Computed values

formula	symmetry	system	method	remark	volume [Å³/atom]	measured
1T-TiSe2	P-3m1	-	PBE+D3(BJ)	-	20.5	volume = 21.80 Å³/atom (diffraction)
K2OSe	P6_3mc	-1.6% strain applied along the [0001] axis	LDA	-	22.5	-
FeGe2O7Tb	C2/m	-	PBE+U	-	12.8	-
MgSiN2 (magnesium silicon nitride)	R3m	+1.5% equibiaxial strain in (0001)	PBE	-	11.3	-
As2Ga5P2Sb	R3m	-	MACE-MPA-0+D3(BJ) (machine-learned potential)	-	22.8	-
Li2MoO6Ti	R3	+3% equibiaxial strain in (11-20)	PBE	-	10.8	-
Al2BiO6Sc	I-42m	P = 16 GPa	PBEsol	-	9.4	-
wurtzite magnesium telluride	-	+2% equibiaxial strain in (0001)	PET-OMat-S (machine-learned potential)	-	35.3	unstrained MgTe (P63mc): volume = 32.42 Å³/atom (diffraction)
BiGa2LaO6	P4/mmm	-	PBE	-	12.0	-
Ga2PAs	Pmm2	-	SevenNet-l3i5 (machine-learned potential)	-	22.1	-
Mo2N3W	C2/m	C2/m ordering, 33% unlike pairs	PBEsol	-	9.9	-
GeNiPtSi	Pmc2_1	+1% equibiaxial strain in (001)	PET-OMat-S (machine-learned potential)	-	14.6	-
Al2NbTi	P4/mmm	-	BLYP	-	17.1	-
Pt2Si (diplatinum silicide)	I4/mmm	-	RPBE	-	16.1	volume = 15.49 Å³/atom (diffraction)
FeMnPdPt	Pmmm	-	PBE	not the ground state	14.6	-
rock salt gallium(III) phosphide	Fm-3m	-	PBEsol+D3	-	16.4	GaP (F-43m): volume = 20.24 Å³/atom (diffraction)
GaN3Sc2	P-3m1	+1% equibiaxial strain in (0001)	PBEsol	-	10.7	-
CuNaS	P4/nmm	+3% equibiaxial strain in (001)	r2SCAN	-	17.3	-
Cl2CuNa	Amm2	-	PBEsol	-	19.2	-
diamond-cubic germanium	-	P = 3 GPa	CHGNet 0.3.0 (machine-learned potential)	-	23.0	Ge (Fd-3m) at ambient pressure: volume = 22.63 Å³/atom (diffraction)
AlAs6In5	Cm	-1% strain applied along the [010] axis	PET-OMAD-S (machine-learned potential)	-	27.2	-
AgCoMn2Sb2	R3m	-	PBE	-	19.1	-
ordered Sn0.5Ge0.5	I-4m2	-	GFN1-xTB (tight binding)	-	20.0	-
ordered HgS0.2Te0.8	R3m	-	Stillinger-Weber (force field)	-	31.7	-
AlAs4Ga2In	R3m	-2% strain applied along the [0001] axis	GFN1-xTB (tight binding)	-	23.5	-
O4PTa	Cmmm	+3% strain applied along the [010] axis	PBEsol	-	9.7	-
hexagonal close-packed lanthanum	-	+1.2% strain applied along the [11-20] axis	PET-MAD-S 1.6 (machine-learned potential)	doubtful: it relaxed to a cell whose proportions differ from the given one's by over 8%	36.9	unstrained La (Fm-3m): volume = 37.30 Å³/atom (diffraction)
PdSi2Ti	Pmn2_1	-	PET-MAD-S 1.6 (machine-learned potential)	-	14.3	-
ordered Mg0.5Zn0.5O	P3m1	-0.75% equibiaxial strain in (11-20)	PET-MAD-S 1.6 (machine-learned potential)	-	11.7	-
O6SeSr2Te	Pm	-	PBEsol	-	15.7	-
LaTiNO2	Pmma	-	SevenNet-l3i5 (machine-learned potential)	-	12.5	-
Fe3Co2	I4/mmm	+2.25% biaxial strain in the (001) plane	PBEsol	-	11.2	-